Calculated properties

| crystal | symmetry | system | functional | remark | result | lab value |
|---|---|---|---|---|---|---|
| pyrochlore yttrium dititanate | - | - | LAK | - | elastic constant C33 357 GPa; elastic constant C44 103 GPa; elastic constant C66 103 GPa | C44 = 97.2 GPa (at room temperature, by resonant ultrasound spectroscopy, on a single crystal) |
| fluorite-type strontium difluoride | - | - | MS2 | - | elastic constant C33 129 GPa; elastic constant C44 34.3 GPa; elastic constant C66 34.3 GPa | C44 = 32.91 GPa (fluorite, single crystal, 77 K, ultrasonic) |
| Heusler AlNi2Zr | - | - | rVV10 | - | spin moment of Ni 0.00 μB | - |
| perovskite potassium trifluoromagnesate | #221 | using the r²SCAN-relaxed structure | r²SCAN with independent particles and G0W0's gap, where absorption reaches 1 per μm | by direct transitions alone, 0.33 eV above the indirect gap | computed optical gap 12.75 eV | - |
| B1 lead monosulfide | - | - | rVV10 | - | lattice constant a 6.032 Å | a = 5.94 Å (cubic) |
| hcp elemental thallium | - | - | r²SCANh | - | lattice constant a 3.547 Å; lattice constant c 5.473 Å | a = 3.46, c = 5.52 Å (hcp, 298 K) |
| rutile manganous fluoride | #136 | - | r2SCAN meta-GGA | - | bulk modulus 96 GPa | bulk modulus = 85 GPa (rutile, 298 K, pressure derivative fixed at 4.2, high-pressure X-ray diffraction) |
| CrO2Pd | #166 | - | optB88-vdW | in its own antiferromagnetic order | magnetic moment 0.00 μB/atom | - |
| rock-salt CaSe | Fm-3m | - | vdW-DF2 | without LO-TO splitting | highest zone-center phonon 162 cm-1 | highest zone-centre phonon = 168 cm⁻¹ (single crystal, infrared reflection) |
| triclinic CuWO4 | P-1 | - | DFT-LDA | - | isotropic shear modulus 59.9 GPa; isotropic Young's modulus 156 GPa; isotropic Poisson's ratio 0.304; elastic constant C11 204 GPa; elastic constant C12 129 GPa; elastic constant C13 119 GPa | - |
| L21 AlMn2V | - | - | r²SCAN+D4 | - | spin moment of Mn 3.26 μB; spin moment of V 1.99 μB | ordered moment = 1.5 μB (L21, for Mn, 298 K, neutron powder diffraction), ordered moment = 0.9 μB (for V, by neutron diffraction) |
| columbite-type magnesium metaniobate | - | - | r²SCANh | of the electrons alone, at long wavelengths | refractive index 2.09; birefringence 0.181 | - |
| potassium metaborate | #167 | - | revPBE+D3 | - | volume 14.5 Å³/atom | volume = 14.37 Å³/atom (diffraction) |
| C15 HfV2 | - | - | revPBE+D3 | - | magnetic moment 0.00 μB/atom | - |
| CuCrO2 | R-3m | - | PBEsol, at 300 K with vibrations, on the crystal relaxed again in that | - | volume 10.6 Å³/atom | volume = 10.91 Å³/atom (diffraction) |
| cubic Laves phase Al2Gd | - | - | DFT-LDA | - | formation energy -0.55 eV/atom | - |
| D03 Fe3Ga | - | - | vdW-DF3-opt2 | - | magnetic moment 1.49 μB/atom | - |
| bixbyite diindium trioxide | #206 | - | vdW-DF-cx | - | formation energy -1.68 eV/atom | formation enthalpy = -930.9 kJ/mol (298 K) |
| CdCsDySe3 | #63 | - | PBE+D3 | - | formation energy -1.37 eV/atom | - |
| CrO6Sc3 | #148 | - | PBE0 | - | computed band gap 5.81 eV | - |
| half-Heusler hafnium nickel stannide | #216 | - | vdW-DF-cx | - | volume 18.4 Å³/atom | volume = 18.76 Å³/atom (diffraction) |
| B9BaLiO15 | #167 | - | PBE0 | - | volume 11.6 Å³/atom | volume = 11.37 Å³/atom (293 K, diffraction) |
| FeSi-type AlPt | - | - | vdW-DF2 | - | lattice constant a 5.036 Å | a = 4.864 Å (cubic chiral B20 (FeSi type), 300 K, powder XRD) |
| cubic Laves phase HoPt2 | - | - | BEEF-vdW | - | lattice constant a 7.707 Å | a = 7.586 Å (diffraction) |
| rhombohedral cesium tribromogermanate | - | - | BEEF-vdW | - | formation energy -1.20 eV/atom | - |
| Bi2Cl3Cs3I6 | #164 | - | r²SCAN+rVV10 | - | cohesive energy 2.76 eV per atom | - |
| Be3Mn4Si3O12S | P-43n | - | revPBE | - | lattice constant a 8.375 Å | a = 8.29 Å (helvite, approximate, natural mineral) |
| scheelite-type barium tungsten oxide | #88 | - | r²SCANh | without LO-TO splitting | highest zone-center phonon 955 cm-1 | highest zone-centre phonon = 924 cm⁻¹ (scheelite, tetragonal, powder, Raman) |
| cobalt diphosphide | #14 | - | B3LYP | - | computed band gap 1.05 eV | band gap = 0.34 eV (powder, temperature dependence of resistivity) |
| o-silicon monophosphide | - | - | HSE06 hybrid DFT | - | computed band gap 2.44 eV | band gap = 1.71 eV |
| kamiokite (Fe2Mo3O8) | - | - | PBE+U | - | computed least direct gap 1.42 eV | band gap = 1.0 eV (polar hexagonal A2Mo3O8 (kamiokite type), single crystal, optical transmittance) |
| dicesium carbonate | #14 | - | r²SCAN+D4 | - | computed least direct gap 4.07 eV | - |